orthorhombic ordered Hf0.75Ti0.25O2 (Immm)
functional: SevenNet-0 (machine-learned potential)
volume: 12 Å³ per atom

monoclinic Pt2IrNiSi4 (Pm), -1.5% uniaxial deformation along [001]
functional: PBE
computed band gap: 0.0 eV

gamma-C2S, (001) in-plane biaxial strain of -4.5%, no out-of-plane cell relaxation
functional: r2SCAN
mean electron mass: 0.62 electron masses

monoclinic In7P4As2Sb (Cm)
functional: r2SCAN
remark: doubtful
hole mass (harmonic mean over directions): 0.093 m_e

fluorite-type PtIn2
functional: PBE
lowest optical phonon at the zone centre (negative if imaginary): 125.9 cm⁻¹

CdPbSe2 (P3m1)
functional: PBE
remark: doubtful
hole mass (harmonic mean over directions): 0.611 m_e

tetragonal AuBS2 (I-42d), same cell size and shape as AgBS2
functional: PBE+D3(BJ)
computed smallest direct gap: 1.514 eV

Si6C4SnGe (P1), +1% biaxial strain in the (001) plane, other dimensions held
functional: r2SCAN
density of states within about 0.4 eV of the Fermi level: 0.195 states/eV per atom
energy relative to the unstrained cell: 2.668 meV/atom
mean in-plane stress, positive in tension: 3.122 GPa

tetragonal Ag4BaN2 (I41/amd)
functional: SCAN
density of states within about 0.4 eV of the Fermi level: 0.124 states/eV per atom

monoclinic ordered CoGe0.25Si0.75 (P21)
functional: PBEsol
energy of formation: -0.6 eV per atom

cubic SrSnZrTiO6 (F-43m)
functional: r2SCAN+rVV10
computed smallest direct gap: 2.849 eV

cubic niobium iron antimonide (F-43m)
functional: r2SCAN
mean electron mass: 0.32 electron masses

orthorhombic TiV2NbO8 (Cmmm), -0.5% uniaxial deformation along [100]
functional: CHGNet 0.3.0 (machine-learned potential)
volume: 11 Å³ per atom

tin monotelluride, isolated sheet
functional: PBEsol
remark: without LO-TO splitting
top optical phonon: 166 cm⁻¹

orthorhombic nickel monogermanide
functional: PBEsol
energy of formation: -0.4 eV per atom

tetragonal Sr2TiBiO6 (P4/mmm)
functional: LDA
lowest optical phonon at the zone centre (negative if imaginary): -309.3 cm⁻¹

orthorhombic TaVO4 (Cmmm)
functional: PBE
computed band gap: 0.0 eV

BiSbS3, sheet
functional: PBE0@PBE
computed band gap: 2.0 eV

fluorite calcium difluoride
functional: HSE06@PBE
computed smallest direct gap: 10.11 eV
observed: smallest direct gap 12.1 eV (far-UV reflectance)

WC-type NbN (P-6m2), +2.4% shear strain between [1-100] and [11-20]
functional: PBEsol
mean distance to the nearest neighbour: 2.206 Å
shortest distance from N to its first shell of neighbours: 2.206 Å
longest distance from N to its first shell of neighbours: 2.225 Å

orthorhombic Al5NP4 (Imm2), -1.6% uniaxial deformation along [010]
functional: PBE+D3
hole mass (harmonic mean over directions): 0.426 m_e
energy relative to the unstrained cell: 2.193 meV/atom
uniaxial stress, positive in tension: -2.432 GPa

α-tungstic oxide (P4/ncc)
functional: r2SCAN
energy of formation: -2.3 eV per atom
observed: WO3 (P21/c): formation enthalpy -201.45 kcal/mol (298 K, yellow form)

BaCaHf2O6 (Imm2)
functional: PBE
energy of formation: -3.4 eV per atom

orthorhombic TiTaMo4 (Amm2)
functional: EAM (force field)
shear modulus (Hill average): 97.24 GPa
Young's modulus (Hill average): 253.9 GPa

trigonal ordered In0.5Ga0.5N (P3m1), +0.5% uniaxial deformation along [0001]
functional: GLLB-SC
mean electron mass: 0.10 electron masses

NaAgCl2 (Amm2)
functional: PET-OMAD-S (machine-learned potential)
shear modulus (Hill average): 7.26 GPa
Young's modulus (Hill average): 20.28 GPa

monoclinic Ba2LaNbO6 (C2/m), -2.4% biaxial strain parallel to (010)
functional: PBEsol
remark: doubtful
mean electron mass: 0.78 electron masses

tetragonal Pb2ZrHfO6 (P4mm)
functional: SevenNet-l3i5 (machine-learned potential)
lowest optical phonon at the zone centre (negative if imaginary): -48.34 cm⁻¹

monoclinic Co4Ni4Si3Ge (Pm), +2% uniaxial deformation along [010]
functional: PBE
volume: 11 Å³ per atom

monoclinic yttrium orthoniobate (P2/c)
functional: PBEsol
volume: 12 Å³ per atom
observed: YNbO4 (C2/c): volume 12.36 Å³/atom (diffraction)

NiMo2 (Fm-3m)
functional: PBE
density of states within about 0.2 eV of the Fermi level: 1.328 states/eV per atom
mean Fermi velocity: 3.486 10⁵ m/s

cubic potassium tantalum oxide, -4.5% uniaxial deformation along [111]
functional: r2SCAN
static permittivity: 391
observed: unstrained KTaO3 (cubic perovskite, Pm-3m): static permittivity 4000 (ceramic, 10 K, LCR meter dielectric spectroscopy)